First-principles data

1. Sr2TiFeO6 [P4/mmm], on the lattice of Sr2RuFeO6: PBEsol total magnetic moment per atom 0.34 μB per atom
2. VSnS4 [P-3m1, no. 164]: r2SCAN total magnetic moment per atom 0.17 μB per atom
3. FeCo2Ni [P-6m2, no. 187]: r2SCAN total magnetic moment per atom 1.74 μB per atom
4. Rb4CoNi3F12 [R-3m, no. 166]: PBE+U total magnetic moment per atom 0.15 μB per atom
5. IrCo2Ni [P4/mmm], at 16 GPa: PBE (remark: doubtful) total magnetic moment per atom 0.88 μB per atom
6. CrFe3O6 [R3, no. 146], +2% biaxial strain in the (0001) plane, other dimensions held: PBE total magnetic moment per atom 0.20 μB per atom
7. CsCl-type HfCo: PBEsol (remark: not the ground state; doubtful) total magnetic moment per atom 0.20 μB per atom
8. SrCa2Mn2O6 [I4/mmm, no. 139]: PBE+U total magnetic moment per atom 0.00 μB per atom
9. V7Cr2Ni6 [P2/m, no. 10]: PBE total magnetic moment per atom 0.00 μB per atom
10. BaCrSb2 [I4/mmm], at 6 GPa: PBE total magnetic moment per atom 0.00 μB per atom
11. Ca3CrO4F [I4/mcm, no. 140]: PBE+U total magnetic moment per atom 0.00 μB per atom
12. Co2OS [P-4m2, no. 115], spins ferromagnetic: r2SCAN total magnetic moment per atom 0.50 μB per atom
13. NiO (nickel(II) oxide) [Fm-3m, no. 225]: rVV10 (remark: not the ground state) total magnetic moment per atom 0.92 μB per atom
14. RhCo3O6 [Pc, no. 7]: PBE+U total magnetic moment per atom 0.60 μB per atom
15. B2 CoFe [Pm-3m]: PBE total magnetic moment per atom 2.25 μB per atom; vs measured: saturation moment per atom = 2.5 μB (0 K)
16. YTiO3 [R-3c, no. 167], on the lattice of YAlO3: PBE total magnetic moment per atom 0.16 μB per atom; vs measured: unstrained YTiO3 (orthorhombic GdFeO3-type perovskite, Pnma): saturation moment per atom = 0.168 μB (single crystal, 5 K, SQUID magnetometry)
17. RuCo3Si4 [R3, no. 146]: r2SCAN total magnetic moment per atom 0.14 μB per atom
18. MoPI [P-6m2]: RPBE total magnetic moment per atom 0.32 μB per atom
19. FeCl2 (iron(II) chloride), two-dimensional structure: HSEsol total magnetic moment per atom 1.33 μB per atom
20. NaLaRu2O6 [P4/mmm, no. 123], on the lattice of NaLaSn2O6: r2SCAN total magnetic moment per atom 0.41 μB per atom
21. VTaNbO6 [C2/m, no. 12]: HSE03 total magnetic moment per atom 0.33 μB per atom
22. SrCoAsO2 [P4/mmm]: PBEsol (remark: doubtful) total magnetic moment per atom 0.40 μB per atom
23. Ti2Si3C3Sn2 [R3m, no. 160]: r2SCAN total magnetic moment per atom 0.11 μB per atom
24. RhCo3 [P-6m2, no. 187]: rSCAN total magnetic moment per atom 1.55 μB per atom
25. Mn2GaAlGe2 [P4mm, no. 99]: LDA total magnetic moment per atom 0.54 μB per atom
26. Mn3SnC [Pm-3m, no. 221]: RPBE total magnetic moment per atom 0.60 μB per atom; vs measured: saturation moment per atom = 0.234 μB (cubic antiperovskite, powder, 5 K, SQUID magnetization)
27. MnCoPdNi [Pmm2, no. 25], +3% biaxial strain in the (001) plane: PBEsol total magnetic moment per atom 1.57 μB per atom
28. Na2BaV4O12 [P4/mmm, no. 123]: PBE+U total magnetic moment per atom 0.00 μB per atom
29. Co5Pt2Cu [P3m1, no. 156]: PBE total magnetic moment per atom 1.11 μB per atom
30. Zn2Ni3O5 [R-3m], spins ferromagnetic: LAK total magnetic moment per atom 0.60 μB per atom
31. La3FeAl2O9 [P4/mmm]: LDA total magnetic moment per atom 0.15 μB per atom
32. La2Mn3AuSi4 [P-4m2, no. 115]: r2SCAN total magnetic moment per atom 1.14 μB per atom